DFT results

Crystal & Space group & System & Theory & Remark & Energy of formation [eV per atom] & measured \\
\hline
CaO$_6$Sr$_5$ & No. 12 & - & PBEsol & - & -2.86 & - \\
Fe$_4$IrRu$_4$ & No. 139 & - & optPBE-vdW & doubtful: it includes the strain energy of another functional's geometry & 0.11 & - \\
ScTi2Ru3 & P4/mmm & - & r2SCAN+SOC & - & -0.78 & - \\
rubidium silver bismuth chloride & No. 87 & - & r2SCAN+D3(BJ)-ATM & - & -1.59 & - \\
KLiMnCl6 & P312 & - & PBEsol & - & -1.39 & - \\
Ag$_2$Pt$_6$Zn & No. 69 & - & r2SCAN & - & -0.12 & - \\
Mg2AlGa3O8 & R-3m & - & LDA & doubtful: it includes the strain energy of another functional's geometry & -2.69 & - \\
Co$_6$Si$_6$Ti & No. 191 & - & MACE-MPA-0 (machine-learned potential) & - & -0.54 & - \\
PRbZn & No. 194 & - & HSE06 & - & -0.48 & - \\
Al$_5$Co$_2$NiRu$_2$ & No. 38 & - & r2SCAN+rVV10 & doubtful: it includes the strain energy of another functional's geometry & -0.65 & - \\
BaGe7As12 & R-3 & - & PBEsol & - & -0.14 & - \\
AgCu6 & Immm & - & PET-OMat-S (machine-learned potential) & - & 0.05 & - \\
Cl$_3$K$_2$Rb & No. 71 & - & LDA & doubtful: it includes the strain energy of another functional's geometry & -2.10 & - \\
Ge$_2$Se$_5$Sn$_6$Te$_3$ & No. 139 & - & PBEsol & - & -0.30 & - \\
gamma-H4NBr & P4/nmm & sheet, 1 layer & LDA & doubtful: it includes the strain energy of another functional's geometry & -0.75 & - \\
Rb2PBr5 & I4mm & - & mBEEF & doubtful: it includes the strain energy of another functional's geometry & -1.23 & - \\
Ga3AlAs2Sb2 & Cm & - & BEEF-vdW & doubtful: it includes the strain energy of another functional's geometry & -0.22 & - \\
O$_4$TiV & No. 11 & - & PBEsol & - & -2.72 & - \\
BHO$_4$Zn$_2$ & No. 4 & - & r2SCAN & - & -1.84 & formation enthalpy -3030 kJ/mol for Zn4B2H2O8 (powder, solution calorimetry in hydrochloric acid) \\
Bi$_6$SSb$_4$Se & No. 12 & - & PET-OMat-S (machine-learned potential) & - & 0.00 & - \\
Cd$_2$Mg$_2$S$_3$Se & No. 47 & - & MACE-MPA-0 (machine-learned potential) & - & -0.91 & - \\
S$_4$TaTe$_2$W$_2$ & No. 8 & - & r2SCAN+D3(BJ) & - & -0.74 & - \\
Ta2MoCrN4 & P-6m2 & - & vdW-DF2 & doubtful: it includes the strain energy of another functional's geometry & -0.66 & - \\
Al$_3$FeI$_4$Y$_4$ & No. 8 & - & SevenNet-0 (machine-learned potential) & doubtful: it includes the strain energy of another functional's geometry & -0.94 & - \\